First-principles data

At the r²SCAN+rVV10 level, B2 AlFe shows a compression modulus of 111 GPa. Experiment gives it a bulk modulus of 138 GPa (298 K, isothermal).
According to AM05, AlTi4N3 (P63/mmc) has an a of 2.958 Å and a cell parameter along the c axis of 23.274 Å. Measurements on it find a = 2.98, c = 23.37 Å (MAX phase).
According to vdW-DF-cx, Reuss's bound, as under hydrostatic pressure, alunite (KAl₃S₂O₁₄H₆) has a compression modulus of 55 GPa.
According to DFT-PBEsol, hexagonal YSi₂ has a cell volume per atom of 18.6 Å³/atom. Experiment gives it a volume of 17.53 Å³/atom (diffraction).
At the r²SCAN+D3 level, orthorhombic NaInTe₂O₆ (Pbca) shows a cell volume per atom of 14.8 Å³/atom. In experiments on it, the volume is 14.96 Å³/atom (298 K, diffraction).
At the PBE+U, under hydrostatic pressure level, wolframite-type WMgO₄ (P2/c) shows a compression modulus of 133 GPa. In experiments on it, the bulk modulus is 144 GPa (single crystal, high-pressure single-crystal diffraction of Macavei and Schulz).
According to CAM-B3LYP, orthorhombic Cd₃Cs₂Te₄ (Ibam) (at the r2SCAN+rVV10 geometry) has a theoretical E_g (direct) of 4.91 eV. Experimentally, it has a band gap of 2.45 eV (direct).
According to B3LYP, monoclinic Li₂WO₆Te (P2₁/c) has an a of 5.441 Å, a lattice parameter b of 13.363 Å, a cell parameter along the c axis of 8.569 Å and an angle between the a and c axes of 124.71 deg.
According to hybrid DFT (HSE06), orthorhombic Zn₂PN₃ (Cmc2₁) has a theoretical band gap of 4.15 eV. In experiments on Zn2PN3 (Cmc21), the band gap is 4.2 eV (powder, N K-edge X-ray emission and absorption spectroscopy).
According to hybrid DFT (HSE06), L12 YPd3 (Pm-3m) has a heat of formation of -1.02 eV atom⁻¹. Experimentally, it has a formation enthalpy of -316 kJ/mol (direct synthesis calorimetry).
At the RPBE level, C40 VSi₂ (P6₄22) shows a cell volume per atom of 13.0 Å³/atom. Experiment gives it a volume of 12.82 Å³/atom (diffraction).
According to HSE06+D3, fluorite CaF₂ has a TO phonon wavenumber at the Brillouin zone centre of 264 1/cm. Measurements on it find a zone-centre TO phonon of 260 cm⁻¹ (fluorite, single crystal, far-infrared reflectivity oscillator fit).
At the revPBE level, rock-salt NaBr (Fm3̄m) shows an a of 6.174 Å. In experiments on it, a = 5.95 Å (rock salt, X-ray diffraction).
According to rev-vdW-DF2, triclinic KSbSe₂ (P1̄) has a cell volume per atom of 30.6 Å³/atom. Measurements on it find a volume of 30.48 Å³/atom (diffraction).
According to r²SCAN+rVV10, cubic SiP₂O₇ (Pa3̄) has an a of 7.637 Å. Measurements on it find a = 7.46 Å (cubic high-temperature form, X-ray powder diffraction).
According to HSEsol, 211 MAX phase AlTi₂C (remark: without LO-TO splitting) has a top zone-centre optical mode of 686 1/cm.
At the HSEsol level, zircon-type VLuO₄ (I4₁/amd) (remark: without LO-TO splitting) shows a top zone-centre optical mode of 962 1/cm. As measured, it has a highest zone-centre phonon of 900 cm⁻¹ (single crystal, polarized micro-Raman spectroscopy).
According to SCAN, cubic TaTl₃S₄ (I4̄3m) has a cell volume per atom of 28.6 Å³/atom. Measurements on it find a volume of 28.20 Å³/atom (diffraction).
According to DFT (r2SCAN), tetragonal NiMn (P4/mmm) has a magnetization M of 2.40 μB per atom.
At the r²SCAN+D3 level, B2 YIr (Pm-3m) shows an a of 3.400 Å. In experiments on it, a = 3.4 Å (diffraction).
At the r²SCANh level, perovskite GaNdO₃ (remark: 4f levels left out) shows a theoretical E_g (direct) of 5.66 eV. As measured, it has a smallest direct gap of 6.29 eV (generalized ellipsometry).
According to vdW-DF2, corundum-type Ti₂O₃ has a magnetization M of 0.00 μB per atom.
According to DFT (LDA), BaMnF4 (Cmc21) has an elastic stiffness coefficient c33 of 66.1 GPa, an elastic stiffness coefficient c44 of 21.7 GPa and an elastic stiffness coefficient c66 of 25.0 GPa.
According to DFT (r2SCAN), AuBe5-type Ni₅Zr has a sound velocity, longitudinal of 6.15 km s⁻¹, a transverse speed of sound of 3.37 km s⁻¹ and a Debye characteristic temperature of 486 K. In experiments on it, the Debye temperature is 485 K (AuBe5 type).